First-principles data

Task: estimate the DFT (r2SCAN) result for cadmium cyanamide (I-4m2).
Answer: lattice parameter a 3.704 Å, lattice parameter c 9.751 Å, density ρ 3.784 g/cm3 and mean nearest-neighbor separation 1.472 Å

Q: What does r²SCAN+D3(BJ) give for CuAlGaS3Br (Cm) (remark: doubtful: it includes the strain energy of another functional's geometry)?
A: The mixing enthalpy with respect to Cm CuGa2S3Br and Cm CuAl2S3Br is -3.245 meV per atom.

Q: What does DFT (PBEsol) give for LaGaSe2 (P2_1) (at p = 2 GPa) (remark: doubtful: the cell may not be fully relaxed)?
A: The frequency of the lowest Γ-point optical mode (negative values denote imaginary frequencies) is 18.72 1/cm.

Q: What does DFT (PBEsol) give for ZrTaC (R3m)?
A: The volume is 15.1 A^3/atom.

Q: What does DFT (PBEsol) give for ordered Hf0.25Zr0.75Ge (Cm)?
A: The formation energy is -0.85 eV/atom.

Task: estimate the DFT (r2SCAN) result for low quartz (silica).
Answer: volume 12.6 A^3/atom
Experiment gives it a volume of 12.58 Å³/atom (diffraction).

Task: estimate the DFT (PBEsol) result for ordered K0.5Li0.5O (P6_3/mmc) (remark: without LO-TO splitting).
Answer: highest optical phonon frequency at Γ 891 1/cm

Task: estimate the SevenNet-l3i5 (machine-learned potential) result for Co3Si (Pm-3m) (+0.75% (111) biaxial strain).
Answer: volume 10.7 A^3/atom

Task: estimate the PET-OMat-S (machine-learned potential) result for dititanium nitride (P-3m1).
Answer: formation energy -1.32 eV/atom
In the lab, Ti2N (P42/mnm) shows a formation enthalpy of -397.4 kJ/mol (handbook value quoted as experimental).

Q: What does Stillinger-Weber (force field) give for Zn3Se2Te (Imm2)?
A: The frequency of the lowest Γ-point optical mode (negative values denote imaginary frequencies) is 89.81 1/cm.

Q: What does r²SCAN+D4 give for Cd2Zn2SeTe3 (Cm)?
A: The directional harmonic mean hole mass ⟨1/m_h*⟩⁻¹ is 0.228 mₑ.

Task: estimate the DFT (PBEsol) result for magnesium cyanamide (P6_3/mmc) (sheared by +1.5% between the [1-100] and [11-20] axes) (remark: doubtful).
Answer: κ_L,c(300 K) 17.39 W/mK

Q: What does hybrid DFT (HSE06) give for Fe5Sn (P-3m1) (remark: without LO-TO splitting)?
A: The highest optical phonon frequency at Γ is 305 1/cm.

Task: estimate the HISS result for ordered GeAs0.5P0.5 (I4_1md).
Answer: volume 18.7 A^3/atom

Task: estimate the DFT (PBEsol) result for indium niobate (F-43m).
Answer: average high-frequency dielectric constant 2.395, orientationally averaged refractive index in the long-wavelength limit 1.547, n_e − n_o 0.000 and frequency of the lowest Γ-point optical mode (negative values denote imaginary frequencies) 21.81 1/cm

Q: What does PET-MAD-S 1.6 (machine-learned potential) give for ordered In0.5Al0.5Sb (P2/m)?
A: The formation energy is 0.08 eV/atom.

Q: What does hybrid DFT (HSE06) give for ordered W0.5Mo0.5O3 (R3m) (at p = 6 GPa)?
A: The calculated electronic band gap is 3.29 eV.

Q: What does DFT (r2SCAN) give for zinc cyanamide (C2/m)?
A: The volume is 10.6 A^3/atom.
In the lab, ZnCN2 (I-42d) shows a volume of 13.16 Å³/atom (293 K, diffraction).

Task: estimate the DFT (r2SCAN) result for RuCuSn (P4/nmm).
Answer: N(E) within ~0.2 eV of E_F 0.709 states/eV per atom

Task: estimate the DFT (LDA) result for TiAsSe (C2/m).
Answer: volume 17.0 A^3/atom

Task: estimate the DFT (PBEsol) result for ordered Ge0.6Si0.4 (R-3m).
Answer: frequency of the lowest Γ-point optical mode (negative values denote imaginary frequencies) 51.50 1/cm

Q: What does DFT (r2SCAN) give for YTiRh2 (P4/mmm)?
A: The N(E) within ~0.2 eV of E_F is 0.762 states/eV per atom, the mean magnitude of the group velocity on the Fermi surface is 3.250 10⁵ m/s, the isotropically averaged Drude plasma energy is 4.150 eV, the ω_p (basal plane) is 3.897 eV, the ħω_p,c is 4.614 eV and the ρ_0λ averaged over transport directions is 12.84 10⁻¹⁶ Ω m².

Q: What does SevenNet-l3i5 (machine-learned potential) give for AgHg2GaSe4 (I-42m)?
A: The frequency of the lowest Γ-point optical mode (negative values denote imaginary frequencies) is 22.57 1/cm.

Q: What does DFT (LDA) give for La4SeO3 (Pm-3m)?
A: The volume is 19.4 A^3/atom.

Task: estimate the DFT (r2SCAN) result for 15R-zinc sulfide (-0.8% (0001) biaxial strain).
Answer: strain energy E_s 1.275 meV per atom and direction-averaged in-plane stress σ_ip (positive for tension) -1.316 GPa

Task: estimate the HISS result for V2Cr3 (I4/mmm).
Answer: volume 11.6 A^3/atom

Q: What does DFT (PBEsol) give for Zr2N2O (I4/mmm) (remark: doubtful: it relaxed to a cell whose proportions differ from the given one's by over 8%)?
A: The volume is 17.5 A^3/atom.

Task: estimate the PBEsol+SOC result for Sm3CoSn (Pm-3m) (lattice fixed to that of La3CoSn) (remark: doubtful).
Answer: net magnetic moment μ 3.35 Bohr magnetons per atom

Task: estimate the DFT (PBEsol) result for AuMg3Zn2 (Amm2).
Answer: volume 17.1 A^3/atom

Task: estimate the hybrid DFT (HSE06) result for LaY2Rh3C6 (C2).
Answer: volume 13.8 A^3/atom

Q: What does DFT (PBEsol) give for chalcopyrite CuAlSe2 (I-42d) (-1% biaxial strain in the (100) plane) (remark: doubtful)?
A: The average high-frequency dielectric constant is 8.329 and the orientationally averaged refractive index in the long-wavelength limit is 2.886.
As measured, unstrained CuAlSe2 (chalcopyrite, I-42d) has an electronic permittivity of 6.3 (from refractive index squared) and a refractive index of 2.6.

Task: estimate the rVV10 result for B2NSb (R3m).
Answer: N(E) within ~0.2 eV of E_F 0.134 states/eV per atom